Compound & Space group & System & Method & Cell volume per atom [Å^3/atom] & experimental value \\
\hline
MgCd₂ZnSO₃ & No. 6 & uniaxial strain ε = +1.6% along [010] & DFT-r2SCAN & 15.8 & - \\
Ag₂HgGeS₄ & No. 121 & (001)-plane biaxial strain: -2% & DFT-r2SCAN & 22.8 & - \\
LaRhAs & No. 109 & (001)-plane biaxial strain: -1.5% & DFT-HSE06 & 21.5 & unstrained LaRhAs (I41md): volume 21.84 Å³/atom (diffraction) \\
CuAuMg₆Zn₄ & No. 44 & - & DFT-PBEsol & 16.9 & - \\